Sc3BPb in Pm-3m
functional: PET-MAD-S 1.6 (machine-learned potential)
volume: 20.4 Å³/atom
experimental value: volume = 19.75 Å³/atom (diffraction)